{"compound": "CuFe3Ti4O12", "space_group": "Im-3, No. 204", "method": "r2SCAN+U", "mean atomic volume [Å³/atom]": 10}
{"compound": "MnPbAs", "space_group": "P4/nmm, No. 129", "method": "GGA-PBE", "mean atomic volume [Å³/atom]": 22}
{"compound": "LiVMoCl6", "space_group": "Fdd2", "method": "GGA-PBE", "mean atomic volume [Å³/atom]": 22}
{"compound": "Na6Mn2Cl11", "space_group": "P-1, No. 2", "method": "r2SCAN+U", "mean atomic volume [Å³/atom]": 24}
{"compound": "Cs2BaI4", "space_group": "I-42d, No. 122", "method": "r²SCAN", "mean atomic volume [Å³/atom]": 49}
{"compound": "KBaGaTe5", "space_group": "I4/mcm, No. 140", "method": "r2SCAN+rVV10", "mean atomic volume [Å³/atom]": 34}
{"compound": "LiSr2PdH5", "space_group": "P4/mmm, No. 123", "method": "HSE06", "mean atomic volume [Å³/atom]": 13}
{"compound": "MnFeF6", "space_group": "P21/c", "method": "r2SCAN+U", "mean atomic volume [Å³/atom]": 13}
{"compound": "CaCO3", "space_group": "Ama2", "lab value": "volume 12.22 Å³/atom (diffraction)", "method": "r²SCAN", "mean atomic volume [Å³/atom]": 12}
{"compound": "DyRhIn", "space_group": "P-62m", "lab value": "volume 20.84 Å³/atom (diffraction)", "method": "GGA-PBE", "mean atomic volume [Å³/atom]": 21}
{"compound": "NaBa2NCl2", "space_group": "P-3m1, No. 164", "method": "r2SCAN+rVV10", "mean atomic volume [Å³/atom]": 25}
{"compound": "RbTaOF4", "space_group": "C2, No. 5", "method": "r2SCAN+rVV10", "mean atomic volume [Å³/atom]": 15}